| crystal | symmetry | system | method | remark | result | experiment |
|---|---|---|---|---|---|---|
| α-silicon nitride | P31c, trigonal | -2.25% equibiaxial strain in (0001), other strain components zero | PBEsol | - | m$_h$* (harmonic average over directions) 1.443 m_0; mean biaxial stress (tension positive) -13.23 GPa | - |
| ZrSi5N8 | Pm | - | PET-OMat-S (machine-learned potential) | - | volume per atom 11.7 Å³ per atom | - |
| tausonite (STO) | - | - | PBEsol | - | formation energy -3.24 eV/atom | formation enthalpy = -1653 kJ/mol (perovskite, galvanic cell measurements) |
| Cd3ZnTe2Se2 | Cmm2 | -0.5% biaxial strain in the (010) plane | PBE0@PBE | - | calculated minimum direct band gap 1.915 eV | - |
| TiSe$_2$ (titanium diselenide) | P$\bar{3}$m1, trigonal | keeping the SnSe$_2$ lattice | PBE+D3(BJ) | - | elastic stiffness coefficient c$_{33}$ 7.72 GPa; elastic stiffness coefficient c$_{44}$ 7.63 GPa; Poisson's ratio (Hill) -0.015 | unstrained TiSe2 (P-3m1): C33 = 39 GPa; unstrained TiSe2 (trigonal, P-3m1): C44 = 14.3 GPa (single crystal, inelastic neutron scattering) |
| SnPtS$_4$ | P3m1, trigonal | - | PBE+D3(BJ) | doubtful | m$_h$* (harmonic average over directions) 1.299 m_0 | - |
| FeNiBP | Pm, monoclinic | at p = 4 GPa | PBE | - | D(E) averaged from about 0.2 eV below to about 0.2 eV above E$_F$ 0.549 states/eV per atom | - |
| RuNiSi$_2$ | P4/mmm, tetragonal | - | PBE | doubtful | average electron speed at the Fermi level 4.676 10⁵ m/s | - |
| FeTe (iron(II) telluride) | Cmcm, orthorhombic | - | WC | not the ground state | calculated electronic band gap 0.00 eV | - |
| Mn2SeTe | C222 | +2% uniaxial strain along [001] | MACE-MPA-0+D3(BJ) (machine-learned potential) | doubtful | strain energy E$_s$ 0.988 meV/atom; longitudinal stress in uniaxial tension (+) or compression (−) 0.569 GPa | - |
| YSc$_2$AlN$_4$ | C2, monoclinic | (100) biaxial strain, ε = +0.75% | PBEsol | - | a 6.325 angstrom; b 12.73 angstrom; lattice parameter c 5.579 angstrom; density ρ 4.727 g cm⁻³; ⟨d$_{NN}$⟩ 2.161 angstrom; min. Sc–1NN distance 2.140 angstrom | - |
| W$_3$GeSi$_5$ | Cm, monoclinic | - | PET-MAD-S 1.6 (machine-learned potential) | without LO-TO splitting | top zone-centre optical mode 435 1/cm | - |